Calculated properties

| Compound | Space group | System | Method | Remark | Result | experiment |
|---|---|---|---|---|---|---|
| WAlO4 | Cmmm | Br substituting for W, 1 in 4 | r²SCAN | - | unit cell dimension a 6.315 Å; lattice constant b 6.675 Å; cell length c 3.011 Å; average bond length at the dopant site (6 nearest neighbors) 2.327 Å; change in cell volume per atom 6.863 % | - |
| Ba2MgGa7 | P-4m2 | Sn substituting for Mg, 1 in 4 | HSE06 | - | substitutional energy -0.1 eV | - |
| tetragonal Ni<sub>4</sub>MgAs<sub>2</sub> | P4<sub>2</sub>/mnm | (001) surface plane, 5.5 Å slab | HSE06 | - | computed electronic band gap 0.0 eV | - |
| orthorhombic GaAl<sub>3</sub>Ge<sub>2</sub>O<sub>10</sub> | Pnn2 | - | PBEsol | - | photon energy at which the absorption coefficient reaches 10 μm⁻¹ 5.104 eV; optical reflectance for 589 nm light 8.596 %; real part of the complex refractive index at 589 nm 1.830; extinction coefficient k at 589 nm 0.000; real part of the complex refractive index at 193 nm 2.070; extinction coefficient k at 193 nm 0.475 | - |
| tetragonal TaCrC<sub>2</sub> | P4/mmm | (110) surface plane, 4.3 Å slab | PBEsol | - | electronic density of states near the Fermi level (within about 0.2 eV) 0.675 states/eV per atom | - |
| orthorhombic Ru<sub>6</sub>TiSi<sub>5</sub> | Cmmm | (010) surface plane, 6.2 Å slab | HSE06 | - | computed electronic band gap 0.0 eV | - |
| monoclinic Pb<sub>2</sub>ZnCdCs<sub>4</sub> | C2/m | substitutional gold impurity at the cadmium site (Au<sub>Cd</sub>), substitution level 1/4 | r²SCAN | - | substitutional energy 0.0 eV | - |
| NiAs-type palladium monotelluride | - | substitutional selenium impurity at the tellurium site (Se<sub>Te</sub>), substitution level 1/16 | BEEF-vdW | - | substitutional energy 0.3 eV | - |
| tetragonal Cu<sub>2</sub>Ag<sub>3</sub> | P4mm | substitutional palladium impurity at the copper site (Pd<sub>Cu</sub>) (site 4 of 4), substitution level 1/16 | r²SCAN | - | substitutional energy -0.5 eV | - |
| tetragonal gallium monophosphide (GaP) | P4<sub>2</sub>/mnm | - | PBEsol | - | ΔH<sub>f</sub> -0.3 eV per atom | GaP (F-43m): formation enthalpy -100 kJ/mol (298 K, thermochemical tables) |
| triclinic TiCrCN | P-1 | neutral chromium-site vacancy (V<sub>Cr</sub>) (next to 4 C and 2 N), calculated in a cell of 32 atoms | PBEsol+DMFT | - | largest screened d-shell local moment in the paramagnetic phase 2.093 μB; maximum equal-time d-shell moment 2.604 μB | - |
| NiCu2Si | I-4m2 | (100) surface, 5.4 Å film | HSE06 | doubtful: it includes the strain energy of another functional's geometry | surface energy 1.6 J/m^2 | - |
| Ge9C | - | (010) film, about 8 Å thick | LDA | - | ionization potential (IP) 4.8 eV | - |
| hexagonal Mn<sub>7</sub>P<sub>4</sub> | P-6m2 | - | r²SCAN | - | V/N 13 Å3/atom | - |
| tetragonal Co<sub>3</sub>ZrHf<sub>2</sub> | P4/mmm | substitutional copper impurity at the cobalt site (Cu<sub>Co</sub>) (14-fold site), substitution level 1/12 | r²SCAN | - | electronic density of states near the Fermi level (within about 0.4 eV) 0.527 states/eV per atom; degree of spin polarisation around E<sub>F</sub> 48.94 %; total magnetization of the cell 9.796 μB; largest on-site spin moment 1.473 μB | - |
| monoclinic Zn<sub>2</sub>Cs<sub>2</sub>STe<sub>2</sub> | C2/m | (110) surface plane, 8.2 Å slab | LDA | - | ionization potential (IP) 3.9 eV | - |
| Ga2Al3P5 | Cm | - | r²SCAN | - | V/N 20 Å3/atom | - |
| tetragonal Zn<sub>2</sub>SnCdTe<sub>4</sub> | I-4 | (100) surface plane, 16.3 Å slab | PBEsol | - | surface energy 0.3 J/m^2 | - |
| monoclinic ordered Hg<sub>0.5</sub>Zn<sub>0.5</sub>S | Cm | (010) surface plane, 9.8 Å slab | Stillinger-Weber (force field) | - | surface energy 0.9 J/m^2 | - |
| monoclinic CuNa<sub>5</sub>As<sub>2</sub> | C2/m | - | PET-OMat-S (machine-learned potential) | - | V/N 23 Å3/atom | - |
| zinc-blende ZnO | - | substitutional hafnium impurity at the zinc site (Hf<sub>Zn</sub>), substitution level 1/16 | r²SCAN+D3(BJ) | - | largest on-site spin moment 0.000 μB | - |
| trigonal K<sub>2</sub>Fr<sub>4</sub>I<sub>5</sub>Cl | P-3m1 | - | PET-MAD-S 1.6 (machine-learned potential) | - | elastic constant C<sub>44</sub> 7.47 GPa; maximum zone-centre vibrational frequency of the computational cell 128.0 1/cm; Fr<sub>2</sub>KI<sub>3</sub>–Fr<sub>2</sub>KCl<sub>3</sub> mixing energy (P-3m1 endmembers as reference) 8.017 meV atom⁻¹; Poisson's ratio (Voigt–Reuss–Hill average) 0.297; longitudinal acoustic velocity (polycrystalline average) 1.935 km s⁻¹; S-wave velocity of the polycrystalline material 1.040 km s⁻¹ | - |
| orthorhombic WTaSi | Pnma | substitutional niobium impurity at the tantalum site (Nb<sub>Ta</sub>), substitution level 1/8 | MACE-MPA-0 (machine-learned potential) | - | substitutional energy -0.1 eV | - |
| Ti10Ga6N | P-31m | Al substituting for Ga, 8.33% Al | r²SCAN | - | unit cell dimension a 7.573 Å; cell length c 5.258 Å; average bond length at the dopant site (12 nearest neighbors) 2.837 Å; change in cell volume per atom 0.254 % | - |
| orthorhombic Sn<sub>3</sub>Ni<sub>3</sub>CaBa<sub>2</sub>Ge<sub>6</sub> | Fmm2 | - | r²SCAN | - | electronic density of states near the Fermi level (within about 0.4 eV) 0.389 states/eV per atom; BaNiSnGe<sub>2</sub>–CaNiSnGe<sub>2</sub> mixing energy (I4mm endmembers as reference) 6.022 meV atom⁻¹ | - |
| cubic PdSbF<sub>6</sub> | Fm-3m | - | MGGAC | - | electronic density of states near the Fermi level (within about 0.2 eV) 0.757 states/eV per atom | - |
| hexagonal In<sub>2</sub>Ag<sub>3</sub>La | P6<sub>3</sub>/mmc | - | r²SCAN+rVV10 | doubtful | electronic density of states near the Fermi level (within about 0.4 eV) 0.326 states/eV per atom | - |
| hexagonal Ga<sub>5</sub>InSr<sub>3</sub>Ba<sub>2</sub> | P-6m2 | substitutional cadmium impurity at the gallium site (Cd<sub>Ga</sub>) (3-fold site), substitution level 1/20 | HSE06 | doubtful: it includes the strain energy of another functional's geometry | substitutional energy 0.4 eV | - |
| Chevrel-phase Mo<sub>6</sub>YSe<sub>8</sub> | - | - | GFN1-xTB (tight binding) | - | electronic density of states near the Fermi level (within about 0.4 eV) 0.873 states/eV per atom | - |
| Y8GeAs4S3 | R-3m | neutral B interstitial, 32-atom cell | PBEsol | - | electronic density of states near the Fermi level (within about 0.4 eV) 0.258 states/eV per atom | - |
| hexagonal AlPtZr | P-62m | - | PBEsol | doubtful: the cells may differ in a second way, such as a distortion that only some of them made, so their differences needn't come from the stated change | electronic density of states near the Fermi level (within about 0.4 eV) 0.611 states/eV per atom | - |
| PtV2Se6 | C2/m | - | r²SCAN+D3(BJ) | - | net magnetic moment μ 0.3 μB/atom | - |